AlH3 [Fd-3m] was studied in DFT (PBEsol), where its theoretical electronic band gap equals 3.0 eV. Experimentally, AlH3 (R-3c) has an optical gap of 3.72 eV (powder, UV-vis diffuse reflectance absorption edge). CaMgF4 [P4/mmm] was studied in HSE06@PBE, where its theoretical electronic band gap equals 8.6 eV.